First-principles data

At the MEAM (force field) level, Co7Fe in Cmmm, orthorhombic shows a Debye temperature Θ_D from the average sound velocity of 462.5 K.
At the r2SCAN+rVV10 level, Al2InZr in P4/mmm, tetragonal shows a N(E) within ~0.2 eV of E_F of 0.487 states/eV per atom.
At the SOGGA level, Ag4NdLa2Mg4 in Immm, orthorhombic shows a theoretical band-gap energy of 0.0 eV.
According to HSE06, Ca4As2HBr in R-3m, rhombohedral has a theoretical minimum direct band gap of 2.469 eV and a harmonic mean of the directional hole effective masses of 0.694 m_0.
According to r2SCAN, GaAuSc in P-6m2, hexagonal has a theoretical band-gap energy of 0.0 eV.
According to SCAN+rVV10, Hf4Te3SeH4I4 in R3m (remark: doubtful: it includes the strain energy of another functional's geometry) has a formation energy from the elements of -0.9 eV/atom.
According to r2SCAN, Ta2FeBa3O9 in P-3m1, trigonal ((0001) biaxial strain, ε_∥ = +3%, ε_⊥ = 0) (remark: doubtful: the cells may be in different spin or electronic states, so their differences needn't come from the stated change) has a shortest center-to-vertex distance in the Ta coordination polyhedron of 1.940 Å.
According to PBEsol, CaAs2O4 in I4/mmm, tetragonal (remark: doubtful: two programs disagree under PBEsol) has a theoretical band-gap energy of 1.0 eV.
At the GFN1-xTB (tight binding) level, nickel disilicide (NiSi2) in Pnnm, orthorhombic shows a volume of 16 Å³ per atom. When NiSi2 (Fm-3m) is measured, the volume is 13.17 Å³/atom (diffraction).
According to r2SCAN, Li2HPSe4 in P1, triclinic has a formation energy from the elements of -0.6 eV/atom.
According to HSE06@PBE, ZnMgSSe in R3m, rhombohedral (-2% (10-10) biaxial strain) has a theoretical band-gap energy of 3.0 eV.
At the SCAN level, FeMgLiO3 in Imm2, orthorhombic (remark: doubtful: it includes the strain energy of another functional's geometry) shows a formation energy from the elements of -2.3 eV/atom.
According to HSE06, MoNb2O8 in Cmm2, orthorhombic has a theoretical band-gap energy of 2.5 eV.
According to r2SCAN, VBaO2H in P4/mmm, tetragonal has a N(E) within ~0.2 eV of E_F of 0.338 states/eV per atom, a degree of spin polarisation around E_F of 100 % and a largest single-site spin moment (m_max) of 1.833 μB.
At the PBEsol level, Pd5Pt in P-62m, hexagonal (same cell size and shape as PtAg5) shows a N(E) within ~0.2 eV of E_F of 2.663 states/eV per atom.
At the HSE06 level, CuMg5 in P4/mmm (remark: doubtful) shows a N(E) within ~0.2 eV of E_F of 0.326 states/eV per atom.